Within r2SCAN, Cd₄SSeTe₂ (space group R3m) is found to have a V/N of 31 Å3/atom.

Within CAM-B3LYP, O₆PbRuTe (space group P312) is found to have a V/N of 14 Å3/atom.

Within r2SCAN+rVV10, B2 AuMg (space group Pm-3m) is found to have a V/N of 17 Å3/atom. Experiment gives it a volume of 17.31 Å³/atom (diffraction).

Cd2PbHgSTe3 (space group Pm) was studied in r2SCAN, where its V/N equals 35 Å3/atom.

Within TM, Ac4AsPH4Br2 (space group C2/m) is found to have a V/N of 22 Å3/atom.

Within HSEsol, Ba₂OS (space group R-3m) is found to have a V/N of 26 Å3/atom.

Within OFR2, Al₂As₃CdGeSb (space group Cm) is found to have a V/N of 25 Å3/atom.

Within AM05, Hf2ZrGeO8 (space group I-4) is found to have a V/N of 11 Å3/atom.